| formula | symmetry | system | method | result | lab value |
|---|---|---|---|---|---|
| CV2 | P-3m1 | - | GGA-PBEsol | lattice constant a 2.860 Å; lattice constant c 4.478 Å; density 5.963 g/cm³; mean distance to the nearest neighbour 2.004 Å; mean distance from V to its 3 nearest neighbours 2.004 Å | a = 2.906, c = 4.597 Å (Mo2C type, pseudohexagonal), density 5.75 g/cm³ (Mo2C type, x-ray) |
| HgGaBr4 | P-1 | at 4.5 GPa | r2SCAN+D3(BJ) | lattice constant a 6.339 Å; lattice constant b 6.283 Å; lattice constant c 9.319 Å; density 6.276 g/cm³; mean distance to the nearest neighbour 2.350 Å; shortest distance from Hg to its first shell of neighbours 2.544 Å | - |
| SnMgSe2 | P6_3mc | +1.6% [1-100] uniaxial strain | r2SCAN+rVV10 | lattice constant a 4.156 Å; lattice constant c 15.31 Å; density 4.420 g/cm³; mean distance to the nearest neighbour 2.632 Å; shortest distance from Mg to its first shell of neighbours 2.541 Å; longest distance from Mg to its first shell of neighbours 2.640 Å | - |
| Ca3SnSe4 | P4/mmm | under biaxial strain of -1.6% in the (001) plane | HSE | lattice constant a 4.150 Å; lattice constant c 12.04 Å; density 4.443 g/cm³; mean distance to the nearest neighbour 2.935 Å; shortest distance from Se to its first shell of neighbours 2.935 Å; longest distance from Se to its first shell of neighbours 3.031 Å | - |
| Mg3IrAu2 | P4/mmm | - | r²SCAN | lattice constant a 3.159 Å; lattice constant c 9.929 Å; density 11.05 g/cm³; mean distance to the nearest neighbour 2.755 Å | - |
| YInO3 | Pnma | at 4.5 GPa | r²SCAN | lattice constant a 5.787 Å; lattice constant b 7.994 Å; lattice constant c 5.443 Å; density 6.640 g/cm³; mean distance to the nearest neighbour 2.150 Å; shortest distance from In to its first shell of neighbours 2.120 Å | - |
| Rb2TeO3 (rubidium tellurite) | P321 | - | HSE | lattice constant a 6.566 Å; lattice constant c 7.593 Å; density 4.060 g/cm³; mean distance to the nearest neighbour 2.216 Å; shortest distance from Rb to its first shell of neighbours 2.857 Å; longest distance from Rb to its first shell of neighbours 3.224 Å | - |
| Sc4Nb4Sn3Ge | I4mm | - | r²SCAN | lattice constant a 5.726 Å; lattice constant c 15.35 Å; density 6.468 g/cm³; mean distance to the nearest neighbour 2.869 Å | - |
| 3R-silver gallium oxide | - | -2% [0001] uniaxial strain | r²SCAN | lattice constant a 3.006 Å; lattice constant c 18.26 Å; density 7.306 g/cm³; mean distance to the nearest neighbour 2.011 Å; shortest distance from Ag to its first shell of neighbours 2.064 Å; longest distance from Ag to its first shell of neighbours 2.064 Å | unstrained AgGaO2 (3-layer polytype, R-3m): a = 2.989, c = 18.523 Å (powder XRD) |
| YRuP | P-62m | - | r²SCAN | lattice constant a 6.844 Å; lattice constant c 3.767 Å; density 7.203 g/cm³; mean distance to the nearest neighbour 2.626 Å | - |
| PtPdTe3Se | Cm | - | r2SCAN+D3(BJ) | lattice constant a 6.902 Å; lattice constant b 3.980 Å; lattice constant c 10.19 Å; density 9.055 g/cm³; mean distance to the nearest neighbour 2.657 Å; mean distance from Se to its 3 nearest neighbours 2.607 Å | - |
| In2AlPAs2 | Cm | - | r²SCAN | lattice constant a 7.215 Å; lattice constant b 4.170 Å; lattice constant c 10.22 Å; density 4.723 g/cm³; mean distance to the nearest neighbour 2.511 Å; mean distance from Al to its 4 nearest neighbours 2.500 Å | - |
| SrPbO3 (strontium plumbate) | C2/m | - | r²SCAN | lattice constant a 12.38 Å; lattice constant b 3.969 Å; lattice constant c 6.718 Å; density 6.915 g/cm³; mean distance to the nearest neighbour 2.194 Å; β of the conventional cell 94.36 ° | SrPbO3 (perovskite, Pnma): density 7.828 g/cm³ (from unit-cell volume) |
| Pt4Mg3In5 | P-43m | - | r²SCAN | lattice constant a 6.344 Å; density 9.284 g/cm³; mean distance to the nearest neighbour 2.747 Å | - |
| GaAl5P6 | C222 | - | r²SCAN | lattice constant a 5.469 Å; lattice constant b 16.41 Å; lattice constant c 5.469 Å; density 2.643 g/cm³; mean distance to the nearest neighbour 2.367 Å | - |
| Gd3ZrO | P-4m2 | - | GGA-PBEsol | lattice constant a 4.798 Å; lattice constant c 4.792 Å; density 8.717 g/cm³; mean distance to the nearest neighbour 2.595 Å | - |
| KNaTeBr6 | P312 | - | r²SCAN | lattice constant a 7.363 Å; lattice constant c 7.017 Å; density 3.373 g/cm³; mean distance to the nearest neighbour 2.816 Å; mean distance from Br to its 3 nearest neighbours 2.992 Å | - |
| Ba2Zn4Bi3P | C222 | under biaxial strain of +1.5% in the (001) plane | r²SCAN | lattice constant a 7.269 Å; lattice constant b 10.66 Å; lattice constant c 6.934 Å; density 7.377 g/cm³; mean distance to the nearest neighbour 2.866 Å; shortest distance from P to its first shell of neighbours 2.601 Å | - |
| Ni3In2Se2 | R-3m | at 4 GPa | r²SCAN | lattice constant a 5.335 Å; lattice constant c 13.97 Å; density 8.151 g/cm³; mean distance to the nearest neighbour 2.393 Å; shortest distance from Se to its first shell of neighbours 2.258 Å; longest distance from Se to its first shell of neighbours 2.258 Å | Ni3In2Se2 (R-3m) at ambient pressure: a = 5.43, c = 14.24 Å (295 K, powder XRD) |
| GeSiC2 | P-6m2 | P = 1.5 GPa | r2SCAN+D3(BJ) | lattice constant a 3.140 Å; lattice constant c 6.701 Å; density 3.619 g/cm³; mean distance to the nearest neighbour 1.813 Å; shortest distance from Ge to its first shell of neighbours 1.813 Å; longest distance from Ge to its first shell of neighbours 1.813 Å | - |
| MgScZr2 | P4mm | - | r²SCAN | lattice constant a 3.217 Å; lattice constant c 9.022 Å; density 4.477 g/cm³; mean distance to the nearest neighbour 3.189 Å | - |
| CsK2Cu3As2 | R-3m | P = 2 GPa | r²SCAN | lattice constant a 5.718 Å; lattice constant c 20.64 Å; density 4.702 g/cm³; mean distance to the nearest neighbour 2.739 Å; shortest distance from Cu to its first shell of neighbours 2.325 Å; longest distance from Cu to its first shell of neighbours 2.325 Å | - |
| NbWMo4 | P-1 | - | r²SCAN | lattice constant a 3.175 Å; lattice constant b 5.266 Å; lattice constant c 6.353 Å; density 11.40 g/cm³; mean distance to the nearest neighbour 2.729 Å; mean distance from Nb to its 8 nearest neighbours 2.770 Å | - |
| CsNa2TaS4 | I-42m | - | HSE | lattice constant a 7.270 Å; lattice constant c 9.089 Å; density 3.374 g/cm³; mean distance to the nearest neighbour 2.573 Å; mean distance from Na to its 4 nearest neighbours 2.834 Å | - |